Simulation summary

Ac4CoCl5 (space group Immm), (100) surface, 6.0 Å film / PBEsol / specific surface energy 0.6 J m-2
AgAu4Ge3La2 (space group P-4m2), neutral Ag-on-Au antisite (Ag_{Au}) (site 3 of 3), 30-atom cell, from the pure elements / HSE06 (remark: doubtful: it includes the strain energy of another functional's geometry) / defect formation energy 0.7 eV
AsRhTi (110) (space group F-43m), 4.1 Å film / SCAN+rVV10 / CBM depth below vacuum 3.9 eV
palmierite-type strontium orthovanadate, vanadium-site Al (Al_{V}), 12.5% Al / HSE06 (remark: doubtful: the cell's symmetry or starting geometry may have kept it from a lower structure) / calculated width of the largest electronic gap close to EF 3.377 eV / calculated gap between the highest occupied and lowest unoccupied levels 1.528 eV / largest on-site spin moment 0.539 Bohr magnetons; vs observed: undoped Sr3V2O8 (R-3m): optical gap 3.75 eV (powder, diffuse reflectance edge)
BaO3 (space group Aea2) / HSE06 / average volume per atom 17 Å³ per atom
Hf3Cr2N5 (space group I4/mmm), (110) surface, 8.8 Å film / PBEsol / calculated band gap Eg 0.0 eV
AlCCrZr (11-20) (space group P-6m2), 7.7 Å film / BEEF-vdW (remark: doubtful) / density of electronic states g(E) within roughly 0.2 eV on either side of the Fermi level 0.645 states/eV per atom / spin polarization near the Fermi level 9.79 % / largest on-site spin moment 1.992 Bohr magnetons
AsMgSe3 (space group R-3) / PBEsol+D3 / E_form -0.5 eV per atom
BiBr5CdClRb (space group P1) / r2SCAN / average volume per atom 38 Å³ per atom
Cl5Cs2MoO (100) (space group I4mm), 10.7 Å film / r2SCAN+D3(BJ) / largest on-site spin moment 0.467 Bohr magnetons
Ga4N3P (space group R3m) / r2SCAN+SOC / density of electronic states g(E) within roughly 0.2 eV on either side of the Fermi level 0.049 states/eV per atom
Mn2Pd4SbSn (space group R-3m), Sb-site Pb (Pb_{Sb}), 1 in 4 / PET-OMat-S (machine-learned potential) / substitution energy 0.6 eV
CuGeSr (11-20) (space group P-6m2), 6.2 Å film / r2SCAN / vacuum work function 3.1 eV
AsCa2Cs2P (space group P4mm) / r2SCAN / unit cell dimension a 5.131 Å / unit-cell parameter c 8.205 Å
Ba2Na2O2S4U (space group P-1), neutral Ba self-interstitial (Ba_{i}), 44-atom cell / HSE06 (remark: doubtful) / calculated width of the largest electronic gap close to EF 1.565 eV
S7SeVW3 (space group Pm), neutral vacant S site (Va_{S}) (site 1 of 7), 24-atom cell, from the pure elements / r2SCAN+D3(BJ) / defect formation energy 3.3 eV
AgO2Rb (100) (space group C2/c), 9.8 Å film / PBEsol / calculated band gap Eg 0.5 eV
WMoS4 (space group Cm), Bi substituting for Mo (site 1 of 2), 1 in 6 / r2SCAN+D3(BJ) (remark: doubtful) / cell spin magnetic moment 0.319 Bohr magnetons / largest on-site spin moment 0.109 Bohr magnetons
YSc2Ir3 (space group P4/mmm), (110) surface, 9.1 Å film / PET-OMat-S (machine-learned potential) / specific surface energy 1.6 J m-2
Mo3S5Se3V (space group P3m1) / r2SCAN / density of electronic states g(E) within roughly 0.4 eV on either side of the Fermi level 0.102 states/eV per atom / spin polarization near the Fermi level -45.92 % / largest on-site spin moment 0.951 Bohr magnetons
PbSe12Sr3Zr4 (space group Pm) / PBEsol / calculated band gap Eg 0.2 eV
cubic SrTiO3 (space group Pm-3m), Rh substituting for Sr, 1 in 8 / r2SCAN (remark: doubtful: the cell's symmetry or starting geometry may have kept it from a lower structure) / cell spin magnetic moment 3 Bohr magnetons / largest on-site spin moment 2.449 Bohr magnetons
WCr2 (space group I4/mmm), (001) surface, 4.4 Å film / PBEsol / vacuum work function 4.0 eV
PtRhScSn (space group I-4m2) / PBEsol / density of electronic states g(E) within roughly 0.2 eV on either side of the Fermi level 0.370 states/eV per atom / mean magnitude of the group velocity on the Fermi surface 3.036 10⁵ m/s / polycrystalline shear modulus in the Voigt-Reuss-Hill approximation 62.71 GPa / Hill Young's modulus EH 167.7 GPa / C11 219.5 GPa / C12 136.0 GPa